Formula; Symmetry; Case; Theory; Result; experiment
Na6IrO6(O2); #2; 193Ir Mössbauer spectroscopy; r²SCAN; isomer shift at Ir nuclei with respect to a metallic Ir absorber 1.67 mm/s; -
Hf2Ir5Si3; Cmc21; 193Ir Mössbauer spectrum; r²SCAN; average Mössbauer isomer shift (IS) referenced to iridium metal -0.15 mm/s; -
Eu3Ge2As4; #14; -; r²SCAN+rVV10; "arsenic 4s occupation number per atom 1.5; EF-referenced center of mass of the occupied As 4s partial DOS -10.99 eV; arsenic 4p occupation number per atom 3.7; EF-referenced center of mass of the occupied As 4p partial DOS -2.88 eV"; -
AcMgAgP2; #156; -; r²SCAN with spin–orbit coupling; "spin splitting of the valence band 2 meV; valence-band spin-splitting strength αv 0.11 eV Å; spin splitting of the conduction band 1 meV; conduction band spin splitting parameter αc 0.09 eV Å"; -
CrAmO6; #5; -; r²SCAN+rVV10; "magnitude of the spin contribution to the americium magnetic moment in the presence of SOC 2.42 Bohr magnetons; net spin moment μS from a spin-orbit calculation 2.88 μB per formula unit"; -
KNaCu2Se2; #164; -; r²SCAN; energy offset between the first and second valence bands 0.00 eV; -
PdGa2I4Br2Cl2; #12; -; r²SCAN+rVV10; "average atomic basin volume of palladium from Bader analysis 19.9 Å3; average atomic basin volume of gallium from Bader analysis 13.4 Å3; average atomic basin volume of iodine from Bader analysis 43.0 Å3; average atomic basin volume of bromine from Bader analysis 38.8 Å3; average atomic basin volume of chlorine from Bader analysis 35.5 Å3"; -
Ba7Sb3O2; #139; -; r²SCAN+rVV10; "single-crystal elastic constant C11 74.6 GPa; single-crystal elastic constant C12 26.1 GPa; single-crystal elastic constant C13 27.1 GPa; single-crystal elastic constant C33 57.6 GPa; single-crystal elastic constant C44 18.8 GPa; single-crystal elastic constant C66 24.3 GPa"; -
Mg5Pd6Si; #65; -; r²SCAN; "absorptive part of the interband relative permittivity at 0.5 eV 79; absorptive part of the interband relative permittivity at 0.75 eV 30; absorptive part of the interband relative permittivity at 1 eV 16; absorptive part of the interband relative permittivity at 1.25 eV 9.3; absorptive part of the interband relative permittivity at 1.5 eV 6.0; absorptive part of the interband relative permittivity at 2 eV 5.9"; -
Cs2PtAs2S6; #147; -; r²SCAN with spin–orbit coupling; "spin splitting of the valence band 0.00 meV; valence-band spin-splitting strength αv 0.00 eV Å; spin splitting of the conduction band 0.00 meV; conduction band spin splitting parameter αc 0.00 eV Å"; -
Zr2VNi9; #123; -; r²SCAN; "real permittivity ε′ at 633 nm 7.6; imaginary part of the dielectric function at 633 nm 49"; -
LaTaO4; #61; -; r²SCAN shifted to the HSE06 gap; "refractive index n (λ → ∞) 2.10; optical permittivity ε_opt 4.40; refractive index at 589 nm 2.15; long-wavelength Δn 0.043; Δn at 589 nm 0.050; Abbe's number 32"; LaTaO4 (monoclinic P21/c): electronic permittivity 4.63 (ceramic, 300 K, infrared reflectivity fit)
C10H6CdN12; I41/amd; -; r²SCAN+rVV10; energy offset between the first and second valence bands 0.00 eV; -
Hf6SiBi2; #189; -; r²SCAN; "average Bader charge of Hf 0.93 e; average Bader charge of Si -2.22 e; average Bader charge of Bi -1.68 e"; -
ScMgZn2; #63; -; r²SCAN; "plasma energy 4.58 eV; r.m.s. Fermi speed 5.46 ×10⁵ m/s; product of resistivity and mean free path 13.9 ×10⁻¹⁶ Ω m²; lowest plasma frequency ωp 3.80 eV; largest principal value of ωp 5.30 eV; ρ × λ (best axis) 10.6 ×10⁻¹⁶ Ω m²"; -
Er(IO3)3; P21/c; -; r²SCAN; "average Bader charge of Er 2.32 e; average Bader charge of I 2.74 e; average Bader charge of O -1.17 e"; -
SrCaSn; Pnma; -; r²SCAN shifted to the HSE06 gap; "calculated excess of the optical onset over the energy gap 0.24 eV; direct absorption edge (α = 10 μm⁻¹) 1.55 eV; optical absorption coefficient for vertical transitions at a wavelength of 589 nm 65 per μm; ideal PCE at 0.5 μm absorber thickness (direct transitions only) 18.6 %"; -
KEuAg2Te4; P4mm; -; r²SCAN+rVV10; g(EF) 0.58 per eV per atom; -
Rb3Ag2CrCl9; #164; -; r²SCAN+U+rVV10; calculated energy band gap 0.0 eV; -
ScTiPt2; Pmma; -; r²SCAN; E_f -1.1 eV per atom; -
CaAl4; I4/mmm; -; r²SCAN; theoretical density 2.34 g/cm^3; CaAl4 (phase not stated): density 2.33 g/cm³ (X-ray density)
CuBSe2; #33; -; r²SCAN shifted to the HSE06 gap; "refractive index n (λ → ∞) 2.79; optical permittivity ε_opt 7.80; refractive index at 589 nm 3.00; long-wavelength Δn 0.075; Δn at 589 nm 0.106; Abbe's number 11"; -
SrZnV2O7; #14; -; r²SCAN; "average Bader charge of Sr 1.69 e; average Bader charge of Zn 1.43 e; average Bader charge of V 2.27 e; average Bader charge of O -1.09 e"; -
Ba6RhPd2; #58; -; r²SCAN; "nearest-neighbour Ba–Rh distance 3.02 Å; nearest-neighbour Ba–Pd distance 3.19 Å"; -
C11H13ClN2O5S; P-1; -; r²SCAN+rVV10 shifted to the HSE06 gap; "refractive index n (λ → ∞) 1.73; optical permittivity ε_opt 2.98; refractive index at 589 nm 1.77; long-wavelength Δn 0.247; Δn at 589 nm 0.294; Abbe's number 21"; -
La2IrGe3; #191; -; r²SCAN; "unscreened plasma energy of the conduction electrons 2.95 eV; minimum Drude plasma frequency over polarization directions 2.86 eV; lowest bulk plasmon energy 13.93 eV; αs (opaque sample) 50 %; T_vis of a 10 nm film 28 %; width of the hyperbolic region 0.00 eV"; -
Cs2PuSe3; #15; -; r²SCAN+rVV10; magnetization 0.19 T; -
K6Pd3Br4Cl8; #38; -; r²SCAN+rVV10 shifted to the HSE06 gap; "calculated excess of the optical onset over the energy gap 1.12 eV; direct absorption edge (α = 10 μm⁻¹) 4.22 eV; optical absorption coefficient for vertical transitions at a wavelength of 589 nm 0.00 per μm; ideal PCE at 0.5 μm absorber thickness (direct transitions only) 1.1 %"; -
LaMgReO6; #149; -; r²SCAN; "average atomic basin volume of lanthanum from Bader analysis 19.2 Å3; average atomic basin volume of magnesium from Bader analysis 4.5 Å3; average atomic basin volume of rhenium from Bader analysis 8.5 Å3; average atomic basin volume of oxygen from Bader analysis 14.6 Å3"; -
K4NpO5; P-1; -; r²SCAN shifted to the HSE06 gap; "refractive index n (λ → ∞) 1.77; optical permittivity ε_opt 3.13; refractive index at 589 nm 1.80; long-wavelength Δn 0.058; Δn at 589 nm 0.058; Abbe's number 32"; -
Cs2MoI2Cl4; #139; -; r²SCAN+U+rVV10 shifted to the HSE06 gap; "refractive index n (λ → ∞) 2.00; optical permittivity ε_opt 3.99; refractive index at 589 nm 2.10; long-wavelength Δn 0.105; Δn at 589 nm 0.153; direct absorption edge (α = 1 μm⁻¹) 3.22 eV"; -
MoO2; Fm-3m; -; r²SCAN+U; "modulus of rigidity 178 GPa; Young's modulus (Y) 444 GPa; Poisson coefficient 0.24; theoretical density 7.06 g/cm^3; B 289 GPa; Ranganathan–Ostoja-Starzewski anisotropy index 0.34"; MoO2 (P21/c): density 6.4 g/cm³ (283 K)